1. Ba₃SnS₅ (space group #140): HSE06@PBE computed Eg^dir 2.695 eV
2. Bi₂SbS₃ (space group #164): GGA-PBE atomic volume 25 A^3/atom
3. Na₂Re₂AsP (space group #99): GGA-PBE atomic volume 19 A^3/atom
4. Pb₃Si₃N₈ (space group #174): PET-OMat-S (machine-learned potential) enthalpy of formation 0.1 eV atom⁻¹
5. Pb₄S₂SeTe (space group #10): revTPSS atomic volume 29 A^3/atom
6. BaPbSn₂O₆ (space group #123): HSE computed Eg^dir 3.596 eV
7. In₂Ga₂Se₃Te (space group #156): SevenNet-0+D3(BJ) (machine-learned potential) enthalpy of formation -0.4 eV atom⁻¹
8. AuScSTe (space group #160): GGA-PBE mass per unit volume 5.992 g/cm³, mean NN distance 2.532 Å, a 4.294 Å, lattice parameter c 20.91 Å, first-shell ⟨d⟩ at the Sc site 2.399 Å
9. HfZrVSe₆, 2D form, ε_biax = +2% in plane: GGA-PBEsol N(E) within ~0.2 eV of EF 0.592 states/eV per atom, spin polarization near EF 31.92 %, highest spin moment of any atom 1.744 μB
10. Ba₂SrTi₃O₉ (space group #65), (001) in-plane biaxial strain of -3%: GGA-PBEsol a 5.424 Å, b 16.25 Å, lattice parameter c 4.037 Å, mass per unit volume 6.066 g/cm³, mean NN distance 2.088 Å, shortest O–neighbor distance in the first coordination shell 1.904 Å
11. WS₂, 2D form, uniaxial strain εxx = +1%, x ∥ shortest lattice vector: HSE computed Eg 2.2 eV
12. TiNbO₄ (space group #65), under uniaxial strain of -2.25% in the [100] direction: GGA-PBEsol a 6.471 Å, b 6.740 Å, lattice parameter c 2.985 Å, mass per unit volume 5.224 g/cm³, mean NN distance 1.968 Å, shortest Nb–neighbor distance in the first coordination shell 1.977 Å
13. Ru₈GeSi₇ (space group #8): GGA-PBEsol N(E) within ~0.4 eV of EF 0.654 states/eV per atom
14. FeCo₂Sn₃ (space group #65), under uniaxial strain of -0.5% in the [100] direction: GGA-PBEsol longest Fe bond length in the first coordination shell 2.613 Å, average transverse strain 0.130 %
15. Hf₂SiO (space group #166): MACE-MPA-0 (machine-learned potential) (remark: doubtful: it relaxed to a cell whose proportions differ from the given one's by over 8%) Hill-averaged shear modulus GH 32.72 GPa, aggregate Young's modulus Y (VRH) 90.86 GPa, C11 159.2 GPa, C12 124.7 GPa, C13 119.3 GPa, C33 177.7 GPa
16. Lu₂O₃ (space group #160): GGA-PBEsol (remark: without LO-TO splitting) maximum zone-center phonon frequency (no LO-TO splitting) 595 1/cm [observed: Lu2O3 (Ia-3): highest zone-centre phonon 612 cm⁻¹ (Raman)]